Computed values

GFN1-xTB (tight binding) gives carbon (space group R-3m, no. 166) (at 2 GPa) a calculated band gap of 0.00 eV. In experiments on C (phase not stated) at ambient pressure, the band gap is 5.47 eV (300 K).

DFT-PBEsol gives rutile-type iridium(IV) oxide (at 12 GPa) an elastic constant C33 of 760.7 GPa, an elastic constant C44 of 108.0 GPa and a Poisson's ratio (Hill average) of 0.383.

DFT-PBEsol gives Zr2MoN (space group P63/mmc, no. 194) a density of states within about 0.2 eV of the Fermi level of 1.008 states/eV per atom.

DFT-PBEsol gives layered lithium niobite (at 8 GPa) a volume of 9.0 Å³/atom. Experiment gives LiNbO2 (P63/mmc) at ambient pressure a volume of 9.66 Å³/atom (diffraction).

DFT-r2SCAN gives lithium zinc phosphide (space group F-43m, no. 216) a volume of 15.5 Å³/atom. As measured, it has a volume of 16.08 Å³/atom (diffraction).

PET-MAD-S 1.6 (machine-learned potential) gives magnesium germanium nitride (space group R3m, no. 160) (+0.75% biaxial strain in the (0001) plane) a volume of 12.1 Å³/atom.

DFT-HSE06 gives zinc-blende aluminum monophosphide (space group F-43m, no. 216) (+2.25% shear strain between [001] and [110]) a calculated band gap of 2.20 eV. In the lab, unstrained AlP (zinc blende, F-43m) shows a band gap of 2.43 eV (298 K).

WC gives caesium silver bismuth bromide double perovskite a volume of 35.4 Å³/atom.